| Compound | Space group | Case | Theory | Result | experiment |
|---|---|---|---|---|---|
| Co | Im-3m | - | BLYP | electronic density of states near the Fermi level (within about 0.2 eV) 1.597 states/eV per atom; avg. Fermi velocity v_F 3.047 10⁵ m/s; degree of spin polarisation around E_F -82.08 %; highest spin magnetic moment among all atomic sites 1.848 μB | Co (Im-3m): ordered moment 1.7 μB (film, for Co) |
| MgSiAs2 | P3m1 | - | LDA | electronic density of states near the Fermi level (within about 0.2 eV) 0.247 states/eV per atom; avg. Fermi velocity v_F 3.027 10⁵ m/s | - |
| MnFePd3Ni3 | Amm2 | - | r2SCAN | electronic density of states near the Fermi level (within about 0.2 eV) 0.517 states/eV per atom; degree of spin polarisation around E_F -50.64 %; highest spin magnetic moment among all atomic sites 3.899 μB | - |
| AlNbAs2Cl2 | P2/m | - | rev-vdW-DF2 | electronic density of states near the Fermi level (within about 0.2 eV) 0.500 states/eV per atom | - |
| VSSe | P63mc | - | SCAN | electronic density of states near the Fermi level (within about 0.2 eV) 0.744 states/eV per atom | - |
| Li2NbOsS6 | R3 | - | SCAN | electronic density of states near the Fermi level (within about 0.2 eV) 0.613 states/eV per atom | - |
| VN | P63/mmc | +0.5% biaxial strain in the (0001) plane | LDA | electronic density of states near the Fermi level (within about 0.2 eV) 0.409 states/eV per atom; avg. Fermi velocity v_F 2.858 10⁵ m/s | - |
| HfZrCu6B | P4mm | - | vdW-DF-cx | electronic density of states near the Fermi level (within about 0.2 eV) 0.784 states/eV per atom | - |
| CuSnO2 | Imma | - | LDA | electronic density of states near the Fermi level (within about 0.2 eV) 0.525 states/eV per atom; highest spin magnetic moment among all atomic sites 0.000 μB | - |
| WMoN2 | Pmm2 | -1.5% [100] uniaxial strain | r2SCAN | electronic density of states near the Fermi level (within about 0.2 eV) 0.501 states/eV per atom; avg. Fermi velocity v_F 5.629 10⁵ m/s; strain-induced change in total energy 4.172 meV per atom; uniaxial stress (tension positive) -8.763 GPa | - |
| TaWS4 | - | nanosheet, biaxially strained in plane by +3.6% | LDA | electronic density of states near the Fermi level (within about 0.2 eV) 0.363 states/eV per atom; strain-induced change in total energy 39.13 meV per atom; mean in-plane stress (σ_xx + σ_yy)/2 (negative in compression) 5.507 N/m | - |
| RuCo | Cm | -4.5% [001] uniaxial strain | PBEsol | electronic density of states near the Fermi level (within about 0.2 eV) 1.291 states/eV per atom; degree of spin polarisation around E_F 0.13 %; highest spin magnetic moment among all atomic sites 0.581 μB; strain-induced change in total energy 40.92 meV per atom; uniaxial stress (tension positive) -25.54 GPa | - |
| SrBaRu2O6 | P4/mmm | - | revPBE | electronic density of states near the Fermi level (within about 0.2 eV) 0.455 states/eV per atom; degree of spin polarisation around E_F -1.11 %; highest spin magnetic moment among all atomic sites 0.957 μB | - |
| Ni6CuAl | P4/mmm | shear strain of +5.4% between the [001] and [110] directions | PBEsol | electronic density of states near the Fermi level (within about 0.2 eV) 1.088 states/eV per atom; degree of spin polarisation around E_F -38.63 %; highest spin magnetic moment among all atomic sites 0.411 μB; strain-induced change in total energy 12.64 meV per atom; τ 6.951 GPa | - |
| CaNi5 | P6/mmm | - | PBE | electronic density of states near the Fermi level (within about 0.2 eV) 1.199 states/eV per atom; degree of spin polarisation around E_F -56.29 %; Voigt–Reuss–Hill shear modulus 65.45 GPa; Young's modulus E in the Hill approximation 167.3 GPa; single-crystal elastic constant C11 195.4 GPa; single-crystal elastic constant C12 79.44 GPa | - |
| HfCoCuAl | Pmm2 | on the lattice of TiCoCuAl | SCAN | electronic density of states near the Fermi level (within about 0.2 eV) 0.551 states/eV per atom; avg. Fermi velocity v_F 4.405 10⁵ m/s | - |